PBEsol predicts that a neutral Fe antisite on the Li site (FeLi) (site 4 of 4) in Fe<sub>3</sub>NbLi<sub>4</sub>O<sub>12</sub> in P2 (40-atom simulation cell) (remark: not the ground state) has a net magnetic moment of the simulation cell (spin only) of 17 μB and a maximum atom-resolved spin moment of 1.956 μB.
optB86b-vdW predicts that a (10-10) slab of Zr<sub>2</sub>Ge in P-62m (19.2 Å thin film) has a near-Fermi-level density of states (DOS, window half-width ≈ 0.2 eV) of 0.854 states/eV per atom.
LDA predicts that Cu substituting for Ni (site 1 of 8) in MnFe3Co4Ni8 in Pmm2 (12.5% Cu) has a near-Fermi-level density of states (DOS, window half-width ≈ 0.4 eV) of 1.081 states/eV per atom, a spin polarization P close to the Fermi level of -16.96 %, a net magnetic moment of the simulation cell (spin only) of 20.77 μB and a maximum atom-resolved spin moment of 2.945 μB.
HSE06 predicts that a (11-20) slab of MgRbSbBr<sub>6</sub> in P312 (3.5 Å thin film) has a ⟨d<sub>NN</sub>⟩ of 2.636 Å, a slab thickness between the outermost nuclei of 3.401 Å and a separation of the closest pair of atoms of 2.434 Å.
r2SCAN gives Nb substituting for Ti (14-fold site) in Ti3Co4Zn in R-3m (1 in 12) a near-Fermi-level density of states (DOS, window half-width ≈ 0.4 eV) of 0.410 states/eV per atom, a spin polarization P close to the Fermi level of 63.42 %, a net magnetic moment of the simulation cell (spin only) of 9.044 μB and a maximum atom-resolved spin moment of 1.205 μB.
r2SCAN predicts that CoZrHf<sub>2</sub> in Cmc2<sub>1</sub> has a near-Fermi-level density of states (DOS, window half-width ≈ 0.4 eV) of 1.121 states/eV per atom and an energy of mixing ΔE<sub>mix</sub> (reference states: Zr<sub>3</sub>Co and Hf<sub>3</sub>Co, both in space group Cmcm) of 5.059 meV per atom.
HSE06 predicts that the (10-11) surface of CaAg2S2 in P-3m1 (9.5 Å film) has a valence band maximum below the vacuum level of 5.25 eV.
r2SCAN gives In<sub>2</sub>TeSe in R-3m an a-axis length of 4.292 Å and a lattice constant c of 20.83 Å.
LDA gives a neutral interstitial H atom (H<sub>i</sub>) in NbHf<sub>4</sub>CN<sub>4</sub> in R3m (30-atom simulation cell) a near-Fermi-level density of states (DOS, window half-width ≈ 0.4 eV) of 0.295 states/eV per atom.
r2SCAN predicts that a (100) slab of Ac<sub>2</sub>CsF<sub>7</sub> in Cmmm (11.6 Å thin film) has a valence band maximum below the vacuum level of 7.84 eV.
HSE06 predicts that a (100) slab of Sn<sub>3</sub>CuAu in P-1 (7.7 Å thin film) (remark: doubtful: it includes the strain energy of another functional's geometry) has a specific surface energy of 0.49 J/m^2.
HSE06 gives Cs<sub>2</sub>I<sub>3</sub>BrF<sub>2</sub> in I4mm a directionally averaged hole effective mass (harmonic mean) of 1.567 mₑ and an energy of mixing ΔE<sub>mix</sub> (reference states: CsI<sub>2</sub>F and CsBr<sub>2</sub>F, both in space group P4/mmm) of -29.13 meV per atom.
PBEsol+DMFT predicts that FeNbSe<sub>2</sub> in P2<sub>1</sub>/c has a maximum long-time d-shell magnetic moment in the paramagnetic phase of 1.618 μB, a highest instantaneous on-site magnetic moment of the d electrons of 2.271 μB and a quasiparticle mass renormalisation of 3.165.
MS1 gives a (10-10) slab of InRuSc in P-62m (4.4 Å thin film) (remark: doubtful: it includes the strain energy of another functional's geometry) a specific surface energy of 1.43 J/m^2.
HSE06+D3 predicts that ZrHf<sub>2</sub>S<sub>3</sub>Se<sub>3</sub> in P31m has a calculated energy gap of 1.38 eV.
PBEsol predicts that RhNb in P2<sub>1</sub>/m has a near-Fermi-level density of states (DOS, window half-width ≈ 0.2 eV) of 0.829 states/eV per atom and an average Fermi velocity of 4.263 10⁵ m/s.
HSE06 predicts that a (001) slab of AgCsTeS<sub>3</sub> in P2<sub>1</sub>/c (12.2 Å thin film) has an EA of 4.26 eV.
PBEsol gives a (11-20) slab of PtSrBaSi in R3m (8.5 Å thin film) a near-Fermi-level density of states (DOS, window half-width ≈ 0.2 eV) of 1.002 states/eV per atom.
r2SCAN+rVV10 gives a Pb-on-Ge substitution (PbGe) (next to 6 Fe and 3 Mn) in FeMnGe in P31m (substitution level 1/9) (remark: doubtful) a net magnetic moment of the simulation cell (spin only) of 48.16 μB.
PBEsol gives Ca3ScNBi2 in Immm a calculated energy gap of 0.00 eV.
r2SCAN gives a neutral missing C atom (VC) (site 3 of 3) in Nb<sub>5</sub>HfC<sub>3</sub>N<sub>3</sub> in P3m1 (48-atom cell, μ<sub>i</sub> = μ<sub>i</sub>(pure element)) a formation enthalpy of 1.31 eV.
HSEsol gives a (10-10) slab of Cd<sub>2</sub>MgSe<sub>3</sub> in P-3m1 (3.4 Å thin film) a valence band maximum below the vacuum level of 5.80 eV.
Measurements on PdAu3 (alloy, Fm-3m) find a formation enthalpy of -32 kJ/mol, or -0.082 eV/atom (298 K, direct reaction calorimetry). r2SCAN+SOC gives PdAu3 in P63/mmc (remark: doubtful: it includes the strain energy of another functional's geometry) a ΔH<sub>f</sub> of -0.09 eV atom⁻¹.
r2SCAN+SOC gives a neutral interstitial F atom (F<sub>i</sub>) in Al<sub>3</sub>Ga<sub>3</sub>N<sub>5</sub>As in P3m1 (48-atom cell, μ<sub>i</sub> = μ<sub>i</sub>(pure element)) a formation enthalpy of -3.92 eV.